Computed values

| Compound | Symmetry | Case | Method | Remark | Formation energy per atom [eV atom⁻¹] | measured |
|---|---|---|---|---|---|---|
| FeOCl | Pmmn | on the r2SCAN+U+rVV10 structure | RPA | from ferromagnetic bcc Fe, O₂ molecules and Cl₂ molecules | -1.42 | formation enthalpy -99.1 kcal/mol (298 K) |
| Pt1 Se2 | P-3m1 | - | BLYP | it relaxed far from the starting structure | -0.39 | - |
| Ge1 In2 Na2 Se6 | Cc | - | DFT-r2SCAN | - | -0.85 | - |
| alpha-AlH3 | - | - | revPBE+D3 | - | 0.01 | formation enthalpy -12 kJ/mol (298 K, calorimetry) |
| B2 RuGa | Pm-3m | - | DFT (LDA) | - | -0.30 | formation enthalpy -70.8 kJ/mol (powder, high-temperature direct synthesis calorimetry) |
| alpha-Bi2O3 | P21/c | - | vdW-DF-cx | - | -1.29 | formation enthalpy -574 kJ/mol (monoclinic, 298 K) |
| Ce3Ga3Ge2O10S3 | P-62c | - | vdW-DF3-opt2 | - | -2.21 | - |
| Al1 N1 | - | - | DFT-r2SCAN | - | -1.63 | formation enthalpy -318 kJ/mol (hexagonal, 298.15 K) |
| rock-salt VN | - | - | DFT-PBE | - | -0.96 | formation enthalpy -220 kJ/mol |
| Bi1 I1 Se1 | Pnma | - | optB86b-vdW | - | -0.43 | formation enthalpy -102.4 kJ/mol, or -0.3538 eV/atom (powder, 298 K, EMF with an ionic-liquid electrolyte) |
| Au3 Ba4 Ge20 | Pm-3n | - | vdW-DF-cx | - | -0.37 | - |
| In1 Rb1 S2 | C2/c | - | rVV10 | - | -1.01 | - |
| As2 Br3 Cd4 | Pa-3 | - | BEEF-vdW | - | -0.54 | - |
| tetragonal TlInTe2 | I4/mcm | - | DFT-PBEsol | - | -0.33 | - |
| skutterudite CeOs4P12 | - | - | vdW-DF3-opt2 | - | -0.66 | - |
| Ba3 O8 V2 | R-3m | - | rev-vdW-DF2 | - | -3.07 | - |